DFT results

Sm<sub>5</sub>Ir<sub>3</sub> (P4/ncc, #130) by DFT-r2SCAN -> atomic volume 25 Å3/atom
NaAg<sub>7</sub>Mg<sub>16</sub>Al<sub>8</sub>Te<sub>32</sub> (I-42m, #121) by HSEsol -> atomic volume 32 Å3/atom
VSbO4 (Pbcn) by DFT-r2SCAN -> atomic volume 13 Å3/atom
CePd2In (P63/mmc) by DFT-r2SCAN -> atomic volume 22 Å3/atom; vs measured: volume 21.32 Å³/atom (diffraction)
TlAgS (Pnma) by r2SCAN+rVV10 -> atomic volume 22 Å3/atom
monoclinic BaBiO3 (C2/m) by r2SCANh -> atomic volume 16 Å3/atom; vs measured: volume 16.42 Å³/atom (diffraction)
KPrF<sub>4</sub> (Pnma, #62) by r2SCAN+rVV10 -> atomic volume 15 Å3/atom; vs measured: volume 15.40 Å³/atom (293 K, diffraction)
Ti4AlGe7 (I-4m2) by DFT-r2SCAN -> atomic volume 16 Å3/atom
Mg2Rh3As3 (Immm) by DFT-r2SCAN -> atomic volume 17 Å3/atom
Sc<sub>3</sub>RhSi<sub>3</sub> (Pnma, #62) by DFT-r2SCAN -> atomic volume 17 Å3/atom
NaGe<sub>2</sub>N<sub>3</sub> (Cmc2<sub>1</sub>, #36) by DFT-HSE06 -> atomic volume 12 Å3/atom
Al<sub>32</sub>O (P-43m, #215), no spin by DFT-r2SCAN -> atomic volume 16 Å3/atom
HfBr (R-3m, #166) by r2SCAN+rVV10 -> atomic volume 24 Å3/atom
Sr2CaWO6 (P21/c) by r2SCAN+U -> atomic volume 14 Å3/atom; vs measured: volume 13.84 Å³/atom (293 K, diffraction)
CuPtAsSe<sub>2</sub> (P2/c, #13) by r2SCAN+rVV10 -> atomic volume 21 Å3/atom
ScNi3Pt4 (I4/mmm) by DFT-r2SCAN -> atomic volume 14 Å3/atom